Computed values

Formula; Space group; Case; Theory; Remark; Result; measured
trigonal Hf2NbMoN4; P3m1, #156; biaxially strained by +0.8% in the (0001) plane; DFT (LDA); -; density of states within about 0.2 eV of the Fermi level 0.501 states/eV per atom; -
tetragonal In2GaAsN4; I-4, #82; -; DFT-PBE; doubtful: it includes the strain energy of another functional's geometry; formation energy 0.18 eV per atom; -
C15 MgZn2; Fd-3m, #227; -; DFT-PBE; -; density of states within about 0.2 eV of the Fermi level 0.225 states/eV per atom; -
chalcopyrite CuGaSe2; I-42d, #122; biaxially strained by +1.6% in the (001) plane; DFT-PBEsol; -; "lattice constant a 5.679 Å; lattice constant c 10.90 Å; density 5.503 g/cm³; mean distance to the nearest neighbour 2.414 Å; shortest distance from Se to its first shell of neighbours 2.401 Å; longest distance from Se to its first shell of neighbours 2.452 Å"; "unstrained CuGaSe2 (I-42d): a = 5.614 Å; unstrained CuGaSe2 (chalcopyrite, I-42d): density 5.45 g/cm³"
SnP; P-3m1; -; PET-MAD-S 1.6 (machine-learned potential); -; formation energy -0.01 eV per atom; -
monoclinic YSc4GaN6; Cm, #8; biaxially strained by +1% in the (100) plane; DFT-PBEsol; -; calculated smallest direct gap 0.322 eV; -
tetragonal InLiZnS2; I-4m2, #119; -; HSE06@PBE; -; calculated band gap 2.12 eV; -
TiSSe; -; nanosheet; HSE03; -; calculated band gap 0.00 eV; -
ZrGeO4; I-4m2; +3% biaxial strain in the (110) plane; PBEsol+D3(BJ)-ATM; -; "energy relative to the unstrained cell 14.87 meV/atom; mean in-plane stress, positive in tension 6.391 GPa"; -
tetragonal Fe2CoPd; P4/mmm, #123; -; PET-OMat-S (machine-learned potential); -; lowest optical phonon at the zone centre (negative if imaginary) 125.4 cm⁻¹; -
rhombohedral HfZr2NbO8; R-3m, #166; external pressure of 7.5 GPa; DFT-PBEsol; -; "lattice constant a 3.524 Å; lattice constant c 34.48 Å; density 7.815 g/cm³; mean distance to the nearest neighbour 2.143 Å; shortest distance from Hf to its first shell of neighbours 2.154 Å; longest distance from Hf to its first shell of neighbours 2.156 Å"; -
tetragonal BaTi2HfO6; P4/mmm, #123; -; MACE-MPA-0 (machine-learned potential); -; volume 12.2 Å³ per atom; -
monoclinic Tb6Gd2Ir5C12; C2/m, #12; -; PBE+U; -; "lattice constant a 28.18 Å; lattice constant b 3.636 Å; lattice constant c 7.479 Å; β of the conventional cell 93.30 °"; -
B32 LiIn; -; -; DFT-PBE; -; formation energy -0.28 eV per atom; -
Ti3Nb2Al3; P63/mcm; +1.5% biaxial strain in the (10-10) plane; vdW-DF-C09; -; density of states within about 0.4 eV of the Fermi level 0.876 states/eV per atom; -
hexagonal TiAl; P-6m2, #187; biaxially strained by -1% in the (0001) plane; DFT-PBEsol; -; "density of states within about 0.2 eV of the Fermi level 1.159 states/eV per atom; mean Fermi velocity 3.080 10⁵ m/s; energy relative to the unstrained cell 2.204 meV/atom; mean in-plane stress, positive in tension -2.201 GPa"; -
tetragonal ordered Sn0.1Si0.4Ge0.5; I-4m2, #119; -; SCAN; -; formation energy 0.07 eV per atom; -
wurtzite InP; P63mc; -; GW (G0W0@PBE); -; calculated band gap 1.35 eV; InP (P63mc): band gap 1.42 eV (nanostructure, 300 K, photoluminescence)
tetragonal Na2La2SbCl5; I4/mmm, #139; external pressure of 6 GPa; PBE+D3(BJ); -; "lattice constant a 5.763 Å; lattice constant c 16.63 Å; density 3.744 g/cm³; mean distance to the nearest neighbour 2.777 Å; shortest distance from Na to its first shell of neighbours 2.959 Å; longest distance from Na to its first shell of neighbours 3.355 Å"; -
tetragonal LaYN2; P4/mmm, #123; -; DFT-PBEsol; -; formation energy -1.57 eV per atom; -
monoclinic In2S3; Cc, #9; -; DFT-PBEsol; -; mean distance from the In site to its 4 nearest neighbours 2.514 Å; -
hexagonal TaW2MoSe8; P-6m2, #187; -; SCAN; doubtful: it includes the strain energy of another functional's geometry; formation energy -0.62 eV per atom; -
GaTe; -; nanosheet; DFT (LDA); -; ionization potential 5.46 eV; -
monoclinic ordered MoS0.25Se1.75; Pm, #6; +1.2% strain applied along the [100] axis; r2SCAN+rVV10; -; calculated smallest direct gap 1.204 eV; -
trigonal Sc2GaAlN4; P3m1, #156; -; DFT-PBE; -; mean electron effective mass 0.34 electron masses; -
hexagonal SbNbTe4; P-6m2, #187; -; rVV10; -; "lattice constant a 3.840 Å; lattice constant c 14.54 Å; density 6.482 g/cm³; mean distance to the nearest neighbour 2.970 Å"; -
HfZrVN3; P3m1; -; DFT-PBE; doubtful; formation energy -1.42 eV per atom; -
tetragonal Zn2PCl; P-4m2, #115; -; DFT-PBE; -; volume 25.8 Å³ per atom; -
cubic perovskite PbHfO3; -; -; revPBE; -; volume 14.7 Å³ per atom; PbHfO3 (Pbam): volume 14.12 Å³/atom (diffraction)
tetragonal NaZnAs; P4/nmm, #129; biaxially strained by +0.75% in the (001) plane; SevenNet-l3i5 (machine-learned potential); without LO-TO splitting; highest zone-center phonon frequency 180 cm⁻¹; -
orthorhombic Hf2ZrTiO8; C222, #21; +1.6% strain along the [001] axis, no transverse cell relaxation; DFT-PBEsol; -; "energy relative to the unstrained cell 2.732 meV/atom; uniaxial stress, positive in tension 4.357 GPa"; -
trigonal Co2Ag2AlAs; P3m1, #156; +3% strain applied along the [0001] axis; optB86b-vdW; -; "density of states within about 0.2 eV of the Fermi level 0.691 states/eV per atom; energy relative to the unstrained cell 2.394 meV/atom; uniaxial stress, positive in tension 1.716 GPa"; -